Calculated properties

orthorhombic MgB4 in Pnma by SCAN -> formation energy -0.16 eV/atom; vs lab value: formation enthalpy = -105.1 kJ/mol (298 K)
monoclinic VSbF8 in P2_1 by r2SCAN+rVV10 -> largest atomic moment 0.74 μB, magnetisation 0.00 T, lead of parallel spins over the best other order -7 meV per magnetic atom
FePd2Al3 in P-3m1 by r2SCAN -> formation energy -0.66 eV/atom
MnOCl in P21/m by HSE06 -> calculated least direct gap 2.60 eV
orthorhombic InOsO4 in Pnc2 by r2SCAN -> density 8.73 g/cm³, energy above competing phases 22 meV/atom, cohesive energy 5.03 eV/atom
MgCr2Te4 in Fd-3m by HSE06+D3 -> calculated least direct gap 1.38 eV, density 5.76 g/cm³, energy above competing phases 39 meV/atom
CoInTeO5 in P21/m by r2SCAN+U+rVV10 -> formation energy -1.39 eV/atom
orthorhombic Au2TiSi in Pmmn by r2SCAN -> volume 16.3 Å³/atom
YZn2MoO6 in P1 by r2SCAN -> formation energy -2.28 eV/atom
hexagonal Mn3RuGaSb5 in P6_3mc by r2SCAN+rVV10 -> largest atomic moment 4.17 μB, magnetisation 0.60 T, size of the spin polarisation at Fermi level 7 %, lead of parallel spins over the best other order 5 meV per magnetic atom
V3Sb2 in Pna21 by r2SCAN+rVV10 -> largest atomic moment 1.89 μB, magnetisation 0.00 T, size of the spin polarisation at Fermi level 0.00 %
triclinic C21N (001) surface in P-1 by r2SCAN+rVV10 -> ionization energy 3.70 eV
Co4Zn5 in I4/mmm, double counting: fixed, bands: r2scan, kelvin: 600 by r2SCAN+DMFT at 600 K with a fixed double counting -> magnetic ions' share of the states at the poorer edge of the gap by DMFT, taken as 0 if there is no gap or a wide band sets it 0.00 %
monoclinic Na2CuNiF6 in P2_1/c by r2SCAN -> volume 11.3 Å³/atom
tetragonal PmMn2Ge2 in I4/mmm by r2SCAN -> volume 18.8 Å³/atom
tetragonal Ca2Lu3Co5C5 in P4_2 by r2SCAN -> formation energy -0.20 eV/atom
Lu4V4GeSi3 in Amm2 by r2SCAN -> size of the spin polarisation at Fermi level 5 %
tetragonal TaMoO4 in I4_1md by r2SCAN+U -> net magnetic moment 0.00 μB/atom
trigonal PbHg2F6 in P321 by HSE06 -> calculated least direct gap 3.97 eV
Ti4Fe3Ir2Sb3 in R3m by r2SCAN -> calculated band gap 0.00 eV
triclinic Zn3(PO4)2 in P-1 by r2SCAN -> volume 11.2 Å³/atom; vs lab value: Zn3(PO4)2 (C2/c): volume = 12.80 Å³/atom (diffraction)
orthorhombic Sr2FeCrO5 in Ima2 by r2SCAN+U -> largest atomic moment 3.68 μB, magnetisation 0.00 T, lead of parallel spins over the best other order -130.3 meV per magnetic atom
Pt2Al3Si in Pmma by r2SCAN -> net magnetic moment 0.00 μB/atom
MgTiNb2 in P63/mmc by r2SCAN (remark: the magnetic order is undecided) -> net magnetic moment 0.00 μB/atom
orthorhombic Fe2Ru3Al in Cmmm by r2SCAN -> largest atomic moment 3.10 μB, magnetisation 0.00 T, size of the spin polarisation at Fermi level 0.00 %, lead of parallel spins over the best other order -43 meV per magnetic atom
CrIrO6 in R-3, double counting: following, bands: pbesol, kelvin: 600 by PBEsol+DMFT at 600 K, paramagnetic -> paramagnet's gap by DMFT 0.0 eV, mass enhancement by DMFT 1.24, electronic heat capacity coefficient γ by DMFT, per formula unit 17.8 mJ/(mol K²), lasting local moment by DMFT 0.52 μB, instantaneous local moment by DMFT 1.86 μB
orthorhombic Y2Ni2S5 in Cmc2_1 by r2SCAN -> net magnetic moment 0.00 μB/atom
hexagonal Nb2VN3 in P6_3/mmc by r2SCAN -> density 7.54 g/cm³, energy above competing phases 41 meV/atom, cohesive energy 6.62 eV/atom, states at Fermi level 0.07 per eV per atom
CuHgPCl in C2/m by r2SCAN+rVV10 -> calculated band gap 0.23 eV
orthorhombic Ra2TiO4 in Pnma by HSE06 -> volume 18.9 Å³/atom
cubic Sr3Tc4O12 in Im-3m by r2SCAN -> shear modulus 89 GPa, Young's modulus 232 GPa
orthorhombic Fe3CoAl4 in Cmmm by r2SCAN -> bulk modulus 146 GPa